Simulation summary

Within r2SCAN, Ag$_{3}$Ga$_{2}$AlS$_{6}$ in I-4 is found to have a ΔE$_{f}$ of -0.7 eV per atom.
In5N3As2 in R-3m was studied in r2SCAN+D4 (remark: doubtful: it includes the strain energy of another functional's geometry), where its ΔE$_{f}$ equals 0.1 eV per atom.
Cs$_{4}$Mg$_{2}$SnSi in Amm2 was studied in PBEsol+D3, where its ΔE$_{f}$ equals -0.1 eV per atom.
Within PBEsol, CdHg$_{2}$Se$_{3}$ in Cc is found to have a ΔE$_{f}$ of -0.3 eV per atom.
Within MACE-MPA-0 (machine-learned potential), BaMnN$_{3}$ in Cmcm is found to have a ΔE$_{f}$ of -0.6 eV per atom.
Within PET-MAD-S 1.6 (machine-learned potential), Cs2Li2SeS in P-1 is found to have a ΔE$_{f}$ of -1.2 eV per atom.
Ti$_{3}$Ge in Cmcm was studied in PET-MAD-S 1.6 (machine-learned potential), where its ΔE$_{f}$ equals -0.5 eV per atom.
Within SevenNet-0 (machine-learned potential), TaAg2Pt2 in Cm is found to have a ΔE$_{f}$ of -0.2 eV per atom.
YNi$_{2}$Cu in R-3m was studied in SOGGA (remark: doubtful: it includes the strain energy of another functional's geometry), where its ΔE$_{f}$ equals -0.2 eV per atom.
In$_{2}$AlP$_{3}$ in Cmc2$_{1}$ was studied in vdW-DF3-opt1 (remark: doubtful: it includes the strain energy of another functional's geometry), where its ΔE$_{f}$ equals -0.3 eV per atom.
Within SOGGA, L12 NbRu$_{3}$ (remark: doubtful: it includes the strain energy of another functional's geometry) is found to have a ΔE$_{f}$ of -0.1 eV per atom.
Within r2SCAN, Y$_{4}$InGaO in Pm is found to have a ΔE$_{f}$ of -1.3 eV per atom.
Within SCAN+rVV10, ScS in P63/mmc (remark: doubtful: it includes the strain energy of another functional's geometry) is found to have a ΔE$_{f}$ of -2.1 eV per atom. In experiments on ScS (Fm-3m), the formation enthalpy is -413 kJ/mol (powder, 298 K, mass-loss Knudsen effusion).
Within LDA, vanadium aluminium carbide in R3m (remark: doubtful: it includes the strain energy of another functional's geometry) is found to have a ΔE$_{f}$ of -0.6 eV per atom. In the lab, V2AlC (P63/mmc) shows a formation enthalpy of -188.3 kJ/mol (298 K, from measured equilibrium temperature).
Cr$_{2}$CuN in Pmmn was studied in HSE06 (remark: doubtful: it includes the strain energy of another functional's geometry), where its ΔE$_{f}$ equals 0.5 eV per atom.
Zn$_{3}$Al$_{3}$AsP$_{2}$S$_{3}$ in Cm was studied in PET-OMat-S (machine-learned potential), where its ΔE$_{f}$ equals -0.7 eV per atom.
Within r2SCAN, MgPb$_{7}$Se$_{7}$S in Cm is found to have a ΔE$_{f}$ of -0.8 eV per atom.
SrPdIn$_{3}$Ga in Cm was studied in r2SCAN, where its ΔE$_{f}$ equals -0.5 eV per atom.
Y$_{2}$VAsO$_{8}$ in I-4 was studied in r2SCAN, where its ΔE$_{f}$ equals -3.0 eV per atom.
Cu$_{4}$CoSnSiS$_{7}$ in P1 was studied in PET-OMat-S+D3(BJ) (machine-learned potential) (remark: not the ground state), where its ΔE$_{f}$ equals -0.4 eV per atom.
Within MS-B86bl, Ti$_{2}$NbVO$_{8}$ in Imm2 (remark: doubtful: it includes the strain energy of another functional's geometry) is found to have a ΔE$_{f}$ of -2.7 eV per atom.
HfTiS$_{2}$Se$_{2}$ in C2/m was studied in PET-OMAD-S (machine-learned potential) (remark: doubtful: it includes the strain energy of another functional's geometry), where its ΔE$_{f}$ equals -1.3 eV per atom.
Na$_{3}$Ba$_{3}$PBi$_{2}$ in P-62m was studied in LDA (remark: doubtful: it includes the strain energy of another functional's geometry), where its ΔE$_{f}$ equals -0.8 eV per atom.
W3Mo2Ge2Si8 in C2/m was studied in r2SCAN, where its ΔE$_{f}$ equals -0.3 eV per atom.
An ultrathin sheet of Zr$_{2}$TaSe$_{5}$Te in Cm (1 layer) was studied in MACE-MPA-0 (machine-learned potential) (remark: doubtful: it includes the strain energy of another functional's geometry), where its ΔE$_{f}$ equals -1.1 eV per atom.
Li8ZnCdN4 in P2/m was studied in vdW-DF-C09 (remark: doubtful: it includes the strain energy of another functional's geometry), where its ΔE$_{f}$ equals -0.5 eV per atom.
ZrTaCo4 in F-43m was studied in PET-OMat-S (machine-learned potential), where its ΔE$_{f}$ equals -0.3 eV per atom.
CdHg$_{2}$ZnS$_{4}$ in P3m1 was studied in MACE-MPA-0 (machine-learned potential), where its ΔE$_{f}$ equals -0.4 eV per atom.
Within SevenNet-l3i5 (machine-learned potential), Ti$_{2}$TaMo$_{3}$ in P3m1 is found to have a ΔE$_{f}$ of -0.2 eV per atom.
Pt$_{2}$PdTe$_{3}$Se$_{3}$ in P31m was studied in r2SCAN (remark: doubtful: it includes the strain energy of another functional's geometry), where its ΔE$_{f}$ equals -0.4 eV per atom.
Within HSE06, AuGaTe$_{2}$ in I-42d is found to have a ΔE$_{f}$ of -0.3 eV per atom.
HfZrTiTe6 in Cm was studied in r2SCAN+D3(BJ), where its ΔE$_{f}$ equals -0.9 eV per atom.